| formula | space group | case | observed | method | remark | result |
|---|---|---|---|---|---|---|
| WRh₂ | Pnma | - | - | WC | - | theoretical band gap Eg 0.00 eV |
| Ta₂NiSi₂ | C2/m | - | - | BEEF-vdW | - | average volume per atom 14.2 Å^3/atom |
| β-AgI | P63mc | - | band gap = 2.8 eV | r²SCAN | - | theoretical band gap Eg 1.79 eV |
| Ta4Pb4SeS7 | Cm | - | - | MACE-MPA-0 (machine-learned potential) | - | frequency of the highest optical mode at Γ in the computed cell 365.0 cm⁻¹; ΔE_mix vs. P63/mmc TaPbSe₂ and P63/mmc TaPbS₂ 1.924 meV per atom |
| BaPt2Al2 | Cmme | - | - | r²SCAN | - | lattice constant a 6.188 Å; lattice constant b 6.484 Å; lattice constant c 10.48 Å |
| lonsdaleite (C) | P63/mmc | - | C (diamond, Fd-3m): electron mass = 0.386 m_e (single crystal, conductivity, time-resolved cyclotron resonance) | r²SCAN | - | conduction-band effective mass 0.37 m0 |
| orthorhombic LaFeO₃ | Pnma | substitutional zirconium on the lanthanum site, 1 out of 8 | - | HSE | doubtful: the cell isn't fully relaxed | N(E) within ~0.4 eV of EF 0.056 states/eV per atom; spin polarization P close to the Fermi level -100 %; net spin magnetization integrated over the cell 39 μ_B; maximum local spin moment 4.162 μ_B |
| ordered LaNiGe₀.₅Si₀.₅ | P4mm | substitutional gallium on the silicon site, 1 out of 4 | - | HSE | - | substitution energy E_sub 0.44 eV |